tetragonal BiOI [P4/nmm], sheet, 1 layer
functional: HSEsol
IP: 6.97 eV

NbTa2VSe8 [P-1]
functional: PET-OMat-S (machine-learned potential)
remark: not the ground state
Voigt–Reuss–Hill shear modulus: 48.27 GPa
Hill-averaged Young's modulus: 112.1 GPa
ω_max(Γ) of the simulation cell: 258.6 cm^-1
ΔE_mix vs. C2/m NbV3Se8 and C2/m NbTa3Se8: -11.83 meV atom⁻¹
Poisson's ratio νH in the Hill approximation: 0.162
speed of sound (longitudinal, polycrystalline): 4.109 km s⁻¹

LiAg [P4/mmm]
functional: PET-OMat-S (machine-learned potential)
volume per atom: 16.1 Å^3/atom
experiment: LiAg (Pm-3m): volume 15.90 Å³/atom (diffraction)

VAu4 [I4/m]
functional: DFT-PBEsol
net magnetic moment μ: 0.36 μB/atom
experiment: saturation moment per atom 0.2 μB (0 K, approximate value, ordered alloy)

ordered Ge0.1Si0.9 [R3m], neutral argon in an interstitial position, 40-atom simulation cell
functional: DFT-PBEsol
remark: doubtful: the cell, or its vacuum, may be too small for this result
calculated HOMO-LUMO gap: 0.026 eV

TaRu2Al [P4/mmm], (110) surface, 4.4 Å film
functional: DFT-PBEsol
vacuum work function: 4.89 eV

IrO2 (100) surface [P42/mnm], d_slab = 9.1 Å
functional: DFT-PBE
mean nearest-neighbour (NN) spacing: 1.970 angstrom
slab thickness d between the centres of the outermost atoms: 8.812 angstrom
smallest interatomic separation: 1.960 angstrom

ordered Mg0.5Zn0.5O (11-20) surface [P3m1], d_slab = 8.2 Å
functional: DFT-PBE
IP: 5.63 eV